Crystal & Symmetry & System & Method & Remark & Volume [A^3/atom] & observed \\
\hline
Hg5S2Se2Te & Imm2 & - & DFT-r2SCAN & - & 29.2 & - \\
silver gold aluminum oxide (AgAuAl2O4) & P-6m2 & under uniaxial strain of +3% in the [0001] direction & PBEsol+D3 & - & 11.2 & - \\
InBNP & R3m & - & DFT-r2SCAN & - & 13.9 & - \\
AuInSTe & Cc & - & DFT-PBEsol & doubtful: two programs disagree under PBEsol & 27.5 & - \\
lithium indium antimonide (LiInSb) & P-3m1 & - & SCAN+rVV10 & - & 27.2 & - \\
Ga3Al2N2P3 & I-4m2 & - & DFT-PBEsol & - & 16.0 & - \\
GaSiO3 & P-31m & - & DFT-r2SCAN & - & 11.4 & - \\
platinum(II) sulfide (PtS) & P42/m & - & GFN1-xTB (tight binding) & - & 17.8 & PtS (P42/mmc): volume = 18.36 Å³/atom (diffraction) \\
magnesium zinc oxide (MgZnO2) & P-4m2 & under uniaxial strain of +2% in the [001] direction & BLYP & - & 12.8 & - \\
MgAg2SiS4 & I-42m & - & vdW-DF-C09 & - & 21.6 & - \\
AgGeSeS2 & C2/m & +1.5% (001) biaxial strain & HSE06+D3(BJ) & - & 22.3 & - \\
Cs2NbO3F & I4mm & - & DFT-PBEsol & - & 18.2 & - \\